tetragonal NiIrGe in No. 129, (001)-oriented surface, thickness t = 18.3 Å | PBE (remark: doubtful: it includes the strain energy of another functional's geometry) | surface energy 1.51 J/m2
BiSbTe3 in C2/m, sheet, 2 layers | HSE06@PBE | calculated smallest direct gap 0.747 eV
monoclinic ordered Mg0.25Cd0.25Zn0.5O in No. 6 | PBE (remark: doubtful: it includes the strain energy of another functional's geometry) | energy of formation -1.74 eV/atom
trigonal TaGeSi in No. 153, (0001)-oriented surface, thickness t = 4.4 Å | PET-MAD-S 1.6 (machine-learned potential) | surface energy 2.01 J/m2
orthorhombic TiRuO4 in No. 65, (010)-oriented surface, thickness t = 13.3 Å | LDA | calculated band gap 0.00 eV
AlIn2GaAs4 in P-42m | r²SCAN | energy of formation -0.45 eV/atom
tetragonal ordered Ni6Al0.5Ga0.5Si in No. 139 | PBEsol (remark: doubtful: it includes the strain energy of another functional's geometry) | energy of formation -0.45 eV/atom
Ruddlesden–Popper Cs2CdCl4 in No. 139 | HSE06 | calculated band gap 4.48 eV; vs measured: Cs2CdCl4 (Ruddlesden-Popper n=1, I4/mmm): optical gap = 4.91 eV (nanostructure, 11 nm, diffuse reflectance UV-vis)
CdZn2S3 in R3 | PBEsol | calculated widest gap near the Fermi level 1.418 eV | calculated gap between filled and empty levels 1.418 eV
monoclinic MgGeO3 in No. 12, (001)-oriented surface, thickness t = 11.5 Å | PBE | mean distance to the nearest neighbour 1.809 Å | distance between the film's outermost nuclei 10.40 Å | shortest distance between two atoms 1.716 Å
trigonal NbW2Mo3C6 in No. 156 | PBE | density of states within about 0.4 eV of the Fermi level 0.290 states/eV per atom
cubic CoPtAgAl in No. 216, (110)-oriented surface, thickness t = 8.6 Å | r²SCAN | spin polarisation near the Fermi level -26.45 %
rhombohedral VTaC2 in No. 166, (10-10)-oriented surface, thickness t = 3.6 Å | r²SCAN | work function 3.90 eV
triclinic ordered Ga0.5Al0.5N in No. 1 | HSE06@PBE | calculated widest gap near the Fermi level 4.372 eV | calculated gap between filled and empty levels 4.372 eV
Bi4PO4Cl in C2/m | PBE | lattice constant a 12.61 Å | lattice constant b 3.885 Å | lattice constant c 8.140 Å | density 8.227 g/cm³ | mean distance to the nearest neighbour 2.405 Å | β of the conventional cell 101.9 °
rhombohedral Mg2Pt3O8 in No. 166, (0001)-oriented surface, thickness t = 9.7 Å | PBE | ionization energy 7.25 eV
rhombohedral Y4Hf3SnO14 in No. 166 | PBEsol | mean electron mass 0.68 m_e
orthorhombic CoNiCu in No. 44 | PBEsol | density of states within about 0.2 eV of the Fermi level 1.167 states/eV per atom | mean Fermi velocity 2.365 10⁵ m/s | spin polarisation near the Fermi level -72.63 % | largest spin moment on one atom 1.660 μB
orthorhombic ordered Ga0.2Al0.8As in No. 44 | rSCAN | calculated smallest direct gap 1.823 eV
ZnGeCl6, neutral V_Zn defect in a sheet, supercell of 32 atoms | HSE03 | ionization energy 8.22 eV
triclinic In6PNAs2Sb2 in No. 1 | PBE | energy of formation -0.06 eV/atom
1T-PtSe2 in No. 164, atomically thin sheet, thickness of 3 layers | PBE+D3(BJ) | cleavage energy 0.73 J/m2
monoclinic LuTaO4 in No. 13 | PBEsol | calculated smallest direct gap 4.314 eV
trigonal Ge5Si in No. 164, neutral V_Si defect, supercell of 36 atoms | r²SCAN | calculated gap between filled and empty levels 0.000 eV
cubic PbBi in No. 225, (001)-oriented surface, thickness t = 12.8 Å | RPBE (remark: doubtful: it includes the strain energy of another functional's geometry) | surface energy -0.07 J/m2
monoclinic ordered Zr0.5Ti0.5SnS4 in No. 3, atomically thin sheet, layer number N = 1 | LDA | electron affinity 5.94 eV
monoclinic FeMoSi2 in No. 4, (001)-oriented surface, thickness t = 9.4 Å | r²SCAN (remark: doubtful) | work function 3.84 eV
ordered AsSbSe0.5Te0.5S2, atomically thin sheet | PBEsol+D3(BJ) (remark: doubtful) | electron affinity 4.71 eV
tetragonal ordered Ge0.2Si0.8C in No. 82, Ga_Ge defect, on 1 of 4 sublattice sites | PET-OMAD-S (machine-learned potential) | substitution energy 0.68 eV
tetragonal BaCdPF in No. 129, (100)-oriented surface, thickness t = 4.3 Å | BLYP | ionization energy 3.20 eV
rhombohedral ordered ZnS0.5Se0.5 in No. 160, neutral Se_S defect, supercell of 28 atoms | PBE | mean outward shift of the defect site's first shell of neighbours 0.089 Å | largest shift of a host atom 0.092 Å
monoclinic ordered GeS0.5Se0.25Te0.25 in No. 6 | PBE (remark: doubtful: the gap is so narrow that the bands may be inverted) | hole mass (harmonic mean over directions) 0.203 m_e